First-principles data

L12 Ag3Au / MACE-MPA-0 (machine-learned potential) / mean atomic volume: 18 Å3/atom
Hf2CSi (R-3m), at 2 GPa / PBEsol / mean atomic volume: 15 Å3/atom
HfSnS2Se2 (P3m1) / SevenNet-l3i5+D3(BJ) (machine-learned potential) / mean atomic volume: 24 Å3/atom
Ni3Ag3Sn2 (P4mm) / PBEsol / mean atomic volume: 15 Å3/atom
α-lithium iodate, +1% uniaxial strain along [0001] / LDA / mean atomic volume: 12 Å3/atom; vs observed: unstrained LiIO3 (P63): volume 13.44 Å³/atom (diffraction)
MoB (I41/amd), -1% uniaxial strain along [110] / PBEsol / mean atomic volume: 10 Å3/atom; vs observed: unstrained MoB (I41/amd): volume 10.23 Å³/atom (diffraction)
FePdNiPt (P4/mmm) / EAM (force field) / mean atomic volume: 13 Å3/atom
Mg (magnesium) (Fm-3m) / EAM (force field) / mean atomic volume: 23 Å3/atom; vs observed: Mg (P63/mmc): volume 23.79 Å³/atom (diffraction)
β′-MgAg / optB88-vdW / mean atomic volume: 18 Å3/atom; vs observed: volume 18.00 Å³/atom (diffraction)
Li6PAs (P-6m2), +1.5% biaxial strain in the (10-10) plane / optB86b-vdW / mean atomic volume: 16 Å3/atom
HfNb4C5 (R-3m), -1.2% biaxial strain in the (0001) plane / MACE-MPA-0 (machine-learned potential) / mean atomic volume: 11 Å3/atom
AlN (F-43m), -0.8% biaxial strain in the (001) plane / PET-OMAD-S+D3(BJ) (machine-learned potential) / mean atomic volume: 10 Å3/atom; vs observed: unstrained AlN (P63mc): volume 10.43 Å³/atom (diffraction)
Mg2PdAg (P4/mmm) / PBEsol / mean atomic volume: 17 Å3/atom
zinc-blende InP (F-43m), -1% biaxial strain in the (001) plane / PET-OMat-S (machine-learned potential) / mean atomic volume: 26 Å3/atom; vs observed: unstrained InP (F-43m): volume 25.03 Å³/atom (diffraction)
ZrSiC2 (P63mc) / r²SCAN / mean atomic volume: 13 Å3/atom
InAl5 (P2/m), +2.4% uniaxial strain along [001] / PET-MAD-S 1.6 (machine-learned potential) / mean atomic volume: 18 Å3/atom
Hf3NbO8 (Pm-3m), -3% biaxial strain in the (001) plane / PET-OMat-S (machine-learned potential) / mean atomic volume: 10 Å3/atom
V3CrO8 (Cmmm), +1% biaxial strain in the (001) plane / MACE-MPA-0 (machine-learned potential) / mean atomic volume: 10 Å3/atom
Y3Al2 (P42/mnm), +2.4% uniaxial strain along [001] / r²SCAN / mean atomic volume: 26 Å3/atom
WMo3Ni4 (P-6m2) / PBE / mean atomic volume: 14 Å3/atom
WO3 (tungsten trioxide) (Pm-3m) / PBE / mean atomic volume: 14 Å3/atom; vs observed: WO3 (P21/c): volume 13.22 Å³/atom (diffraction)
B2 HfRu (Pm-3m) / PW91 / mean atomic volume: 17 Å3/atom; vs observed: volume 16.77 Å³/atom (diffraction)
Mn2CoNi (Pmmm), -1.2% biaxial strain in the (010) plane / MEAM (force field) / mean atomic volume: 11 Å3/atom
AlTaO4 (aluminum tantalate) (I41md) / PBEsol / mean atomic volume: 10 Å3/atom; vs observed: AlTaO4 (C2/m): volume 11.73 Å³/atom (diffraction)